First-principles data

Cu2TiTe3 (space group C2/m, No. 12); r2SCAN+rVV10; modulus of elasticity in shear: 30 GPa; Young's modulus: 75 GPa
Ba3SiO5 (space group I4/mcm, No. 140); diffusion Monte Carlo on cohesion (with LDA's fixed nodes); E_coh (DMC): 5.86 eV/atom
Zr5Pb3O (space group P6_3/mcm, No. 193); r2SCAN; magnetic moment per atom: 0.00 μ_B/atom
Th6Mn23 (space group Fm-3m), (100) surface; r2SCAN; surface energy: 1.51 J m⁻²
Mg2CdZnS4 (space group Pmn2_1, No. 31); r2SCAN+rVV10; enthalpy of formation: -1.26 eV/atom
BaCu4S4 (space group I4/m); r2SCAN; B0: 77 GPa
InTe (space group Fm-3m), no spin; r2SCAN+rVV10; B0: 50 GPa [experiment: InTe (6-coordinate, Fm-3m): bulk modulus = 69.7 GPa]
Sc4Os7Ge6 (space group Im-3m, No. 229); r2SCAN; atomic volume: 15.8 Å³ per atom
fergusonite YNbO4 (space group C2/c); r2SCAN; calculated minimum direct energy gap: 4.31 eV [experiment: band gap = 4.1 eV (powder, absorption edge and luminescence excitation)]
MgZr2O5 (space group C2/c), (100) surface; r2SCAN; surface energy: 1.20 J m⁻²
Sr6P3N (space group R-3, No. 148); r2SCAN; B0: 36 GPa
TiSe (space group Pnma, No. 62); r2SCAN; enthalpy of formation: -1.27 eV/atom [experiment: TiSe (phase not stated): formation enthalpy = -1.15 eV/atom (298.15 K, provisional value, uncertainty 42 kJ/mol, phase homogeneity range uncertain, calorimetry)]
La2CuSn6 (space group Amm2); r2SCAN; mass per unit volume: 7.17 g cm⁻³; E_hull (compound itself excluded from the hull): -7 meV atom⁻¹; cohesion energy: 3.98 eV/atom; density of states at the Fermi level: 0.23 per eV per atom
Cu2V6O15 (space group P-1, No. 2); r2SCAN; mass per unit volume: 4.20 g cm⁻³; E_hull (compound itself excluded from the hull): -7 meV atom⁻¹; cohesion energy: 5.70 eV/atom; density of states at the Fermi level: 0.16 per eV per atom
Ba8Mn8O23 (space group Amm2, No. 38); r2SCAN+U; mass per unit volume: 5.91 g cm⁻³; E_hull (compound itself excluded from the hull): -4 meV atom⁻¹
sphalerite ZnTe; a photovoltaic cell's simulation (drift-diffusion, with HSE06's gap and AMSET on r2SCAN's bands); power conversion efficiency under lamp illumination: 17.5 %; fill factor under lamp illumination: 81 %; short-circuit responsivity under the lamp spectrum: 197 mA/W; Voc (lamp illumination): 1.10 V
CsN2 (space group Immm, No. 71); r2SCAN; atomic volume: 25.8 Å³ per atom
(112)-oriented alpha-CdCrO4 surface, no spin; r2SCAN; surface energy: 0.45 J m⁻²
C2F6 (space group C2/m); r2SCAN+D4; modulus of elasticity in shear: 4 GPa; Young's modulus: 10 GPa
Ba2OTe (space group P4/nmm, No. 129); r2SCAN+rVV10; modulus of elasticity in shear: 18 GPa; Young's modulus: 47 GPa
orthorhombic perovskite LaScO3; r2SCAN; B0: 167 GPa
Ta3Mn7FeAl (space group P3m1); r2SCAN; mass per unit volume: 10.32 g cm⁻³; E_hull (compound itself excluded from the hull): 54 meV atom⁻¹; cohesion energy: 4.64 eV/atom; density of states at the Fermi level: 0.73 per eV per atom
Ti5Te8 (space group C2/m, No. 12); r2SCAN; magnetic moment per atom: 0.00 μ_B/atom
Ca2TiO4 (space group I4/mmm); r2SCAN; mass per unit volume: 3.68 g cm⁻³; E_hull (compound itself excluded from the hull): 43 meV atom⁻¹; cohesion energy: 6.23 eV/atom